DFT results

Formula & Symmetry & Case & Theory & Remark & Result & measured \\
\hline
PbGeC2 & P-4m2 & -1% uniaxial strain along [110] & PBEsol & - & energy relative to the unstrained cell 0.778 meV/atom; uniaxial stress, positive in tension -1.609 GPa & - \\
Ba4ScSbTa2O12 & P4/mmm, no. 123 & ε_[110] = -1%, uniaxial & PBEsol & - & mean transverse strain 0.226 % & - \\
LaCu2 & P6/mmm & - & r²SCAN & without LO-TO splitting & highest zone-center phonon frequency 183 cm⁻¹ & - \\
ZrAl$_2$MgO$_6$ & #155 & at p = 3 GPa & PET-OMat-S (machine-learned potential) & - & volume 9.5 Å³ per atom & - \\
copper gallium disulfide & #25 & - & HSEsol & doubtful: it includes the strain energy of another functional's geometry & energy relative to the I-42d order 11.62 meV/atom & - \\
Si$_5$Ge$_2$Sn$_3$ & #160 & -4.5% (0001) biaxial strain & PET-OMAD-S (machine-learned potential) & - & volume 23.3 Å³ per atom & - \\
bcc iron & #229 & - & LDA & - & elastic constant C12 199.5 GPa; elastic constant C44 155.8 GPa; largest spin moment on one atom 1.977 μB; Poisson's ratio (Hill average) 0.297; longitudinal speed of sound in a polycrystal 6.802 km/s; transverse speed of sound in a polycrystal 3.657 km/s & C12 = 141 GPa (α, bcc, single crystal, 298 K), C44 = 116 GPa (α, 298 K), ordered moment = 2.18 μB (for Fe, spin moment, 3d plus 4s, neutron diffraction), Poisson's ratio = 0.29 (α, bcc), longitudinal speed of sound = 5950 m/s (293 K), transverse speed of sound = 3.2 km/s (isotropic average) \\
Pd2Ni2GeSi3 & Pm & +4.5% shear strain between [010] and [100] & SCAN & - & density of states within about 0.2 eV of the Fermi level 0.282 states/eV per atom & - \\
Cs2SnBr3I3 & R3m & +2% biaxial strain in the (11-20) plane, other dimensions held & r²SCAN & - & mean distance to the nearest neighbour 3.032 Å; shortest distance from Br to its first shell of neighbours 2.641 Å; longest distance from Br to its first shell of neighbours 2.645 Å & - \\
SiH & #164 & - & r²SCAN+rVV10 & - & lattice constant a 3.864 Å; lattice constant c 4.962 Å; density 1.506 g/cm³; mean distance to the nearest neighbour 1.490 Å & a = 3.83, c = 5.4 Å (diffraction) \\
LiBSe$_2$ & #156 & - & r²SCAN & doubtful: it includes the strain energy of another functional's geometry & formation energy -0.38 eV per atom & - \\
MgZnBr$_2$I$_2$ & #25 & - & LDA & - & formation energy -1.25 eV per atom & - \\
α-germanium monotelluride & #160 & +1% (0001) biaxial strain & PBEsol & - & lattice constant a 4.197 Å; lattice constant c 10.33 Å; density 6.328 g/cm³; mean distance to the nearest neighbour 2.846 Å; shortest distance from Te to its first shell of neighbours 2.846 Å; longest distance from Te to its first shell of neighbours 3.111 Å & unstrained GeTe (R3m): density = 6.2 g/cm³; unstrained GeTe (rhombohedrally distorted NaCl type, R3m): a = 4.19, c = 10.6 Å \\
Mg$_2$SSe & #115 & +1.2% (001) biaxial strain & GW (G0W0@PBEsol) & - & calculated smallest direct gap 4.190 eV & - \\
delafossite silver indium oxide & - & +1% (0001) biaxial strain & PBEsol & - & energy relative to the unstrained cell 1.605 meV/atom; mean in-plane stress, positive in tension 1.879 GPa & - \\
Zn$_2$HgMgTe$_4$ & #115 & - & SCAN & - & hole mass (harmonic mean over directions) 0.204 m_e & - \\
Sn$_2$Ca$_2$Se$_3$Te$_3$ & #8 & - & LDA & - & volume 28.7 Å³ per atom & - \\
Cd2AsBr & P3m1 & - & SevenNet-0 (machine-learned potential) & - & bulk modulus 12 GPa & - \\
Ce$_2$AsO$_2$ & #139 & - & SevenNet-0 (machine-learned potential) & - & shear modulus (Hill average) 31.06 GPa; Young's modulus (Hill average) 82.79 GPa; elastic constant C11 160.4 GPa; elastic constant C12 67.42 GPa; elastic constant C13 46.20 GPa; elastic constant C33 116.3 GPa & - \\
Nb$_2$TlCsO$_7$ & #123 & at p = 4 GPa & PBEsol & - & change in volume -4.748 % & - \\
GeSi$_2$ & #156 & - & GW (G0W0@PBE) & - & calculated smallest direct gap 1.736 eV & - \\
InCsCl$_2$ & #63 & - & optB88-vdW & - & calculated band gap 1.95 eV & - \\
HfNF & #216 & - & LDA & - & lowest optical phonon at the zone centre (negative if imaginary) 269.7 cm⁻¹; mean electronic relative permittivity 6.101 & - \\
BaCuSF & P4/nmm & on the lattice of BaCuSeF & LDA & - & hole mass (harmonic mean over directions) 0.889 m_e & - \\